| formula | symmetry | experiment | functional | remark | result |
|---|---|---|---|---|---|
| Hf₃Ni₂Si₂O₄ | I4/mmm | - | DFT (r2SCAN) | - | shear modulus 79 GPa; Young's modulus 210 GPa |
| double perovskite MgLa₂GeO₆(101̄4) | - | - | DFT (r2SCAN) | - | surface energy 1.22 J/m2 |
| lithium iron oxide (LiFeO₂) | Fdd2 | LiFeO2 (alloy, Fm-3m): formation enthalpy = -750.7 kJ/mol (solution calorimetry) | hybrid DFT (HSE06) | - | formation energy -1.84 eV/atom |
| magnesium zinc telluride (Mg₂ZnTe₃) | Cmc2₁ | - | hybrid DFT (HSE06) | - | calculated least direct gap 2.96 eV |
| Ni₄CoGeTe₂ | R3̄m | - | DFT (r2SCAN) | - | bulk modulus 113 GPa |
| aluminum molybdenum nitride (AlMo₄N₅) | Pm | - | DFT (r2SCAN) | - | density 8.23 g/cm³; energy above competing phases 69 meV/atom; states at Fermi level 0.28 per eV per atom |
| BaI2 | Fm-3m | - | hybrid DFT (HSE06) | - | calculated least direct gap 4.51 eV |
| zinc beryllium nitride (ZnBe₅N₄) | R3m | - | DFT (r2SCAN) | - | shear modulus 134 GPa; Young's modulus 332 GPa |
| sodium bismuth oxide (NaBiO₂) | Fdd2 | - | optB86b-vdW | - | density 7.20 g/cm³; energy above competing phases 19 meV/atom |
| LaMnCoSi2 | P4/nmm | - | DFT (r2SCAN) | the magnetic order is undecided | magnetic moment 0.12 μB/atom |
| TlB3O5 | P212121 | - | r2SCAN+rVV10 | - | density 4.97 g/cm³; energy above competing phases 9 meV/atom; cohesive energy 6.31 eV/atom |
| K3TlSc2S6 | C2/m | - | hybrid DFT (HSE06) | - | calculated least direct gap 2.31 eV; density 3.50 g/cm³ |